Computed values

Formula; Space group; Case; Functional; Result; lab value
GaAlO3; R3c; Pb substituting for Ga, 1 in 8; DFT (PBE); "theoretical widest DOS gap near the Fermi level E_F 1.651 eV; theoretical E_gap (HOMO-LUMO) 0.000 eV"; GaAlO3 (alloy, R-3c): band gap = 6.45 eV (film, XPS energy-loss onset)
TiAl3; C2/m; point defect Ti(Al)^{0} (next to 7 Al and 5 Ti), 24-atom cell, Ti-rich; DFT (r2SCAN); formation energy E_f -0.30 eV; -